Simulation summary

1. Cd2Ga2O5 in P-3m1, #164, at 6 GPa: rev-vdW-DF2 (remark: without LO-TO splitting) top zone-centre optical mode 529 cm^-1
2. ordered In0.75Ga0.25 in Cmmm, #65: PET-OMat-S (machine-learned potential) (remark: without LO-TO splitting) top zone-centre optical mode 126 cm^-1
3. RuSi in P213, on the lattice of FeSi: DFT (PBE) (remark: without LO-TO splitting) top zone-centre optical mode 546 cm^-1
4. Co2Cu in I4/mcm, #140: PET-OMat-S (machine-learned potential) (remark: without LO-TO splitting) top zone-centre optical mode 398 cm^-1
5. TiCo3Al2 in P-3m1, #164: EAM (force field) (remark: without LO-TO splitting) top zone-centre optical mode 293 cm^-1
6. C15 LaNi2 in Fd-3m, #227, -4.5% biaxial strain in the (001) plane, other dimensions held: PET-OMAD-S (machine-learned potential) (remark: without LO-TO splitting) top zone-centre optical mode 296 cm^-1
7. Hg7SSe6 in Imm2, #44: Stillinger-Weber (force field) (remark: without LO-TO splitting) top zone-centre optical mode 333 cm^-1
8. CoAu2Cu in C2/m, #12: RPBE (remark: without LO-TO splitting) top zone-centre optical mode 219 cm^-1
9. CuPt-ordered Ga0.5Al0.5As, at 0.5 GPa: MACE-MPA-0 (machine-learned potential) (remark: without LO-TO splitting) top zone-centre optical mode 334 cm^-1
10. Fe8Co7Pd in P4/mmm, #123: EAM (force field) (remark: without LO-TO splitting) top zone-centre optical mode 287 cm^-1
11. ordered Si0.125Ge0.875 in Amm2, #38, -1% uniaxial strain along [010]: GFN1-xTB (tight binding) (remark: without LO-TO splitting) top zone-centre optical mode 311 cm^-1
12. TiSnS3Se in P3m1: DFT-LDA (remark: without LO-TO splitting) top zone-centre optical mode 368 cm^-1
13. PbCdSeTe in R3m, +1.6% uniaxial strain along [0001]: r2SCAN meta-GGA (remark: without LO-TO splitting) top zone-centre optical mode 133 cm^-1
14. rock-salt PbTe in Fm-3m, #225: DFT-LDA (remark: without LO-TO splitting) top zone-centre optical mode 55 cm^-1; vs expt.: highest zone-centre phonon = 31.69 cm⁻¹ (300 K, zone-centre TO phonon)
15. Zr4CAs4 in I4/mmm, #139, -2.4% biaxial strain in the (001) plane: DFT (PBEsol) (remark: without LO-TO splitting) top zone-centre optical mode 440 cm^-1
16. ScInAl2N4 in P4/mmm, #123: r2SCAN meta-GGA (remark: without LO-TO splitting) top zone-centre optical mode 774 cm^-1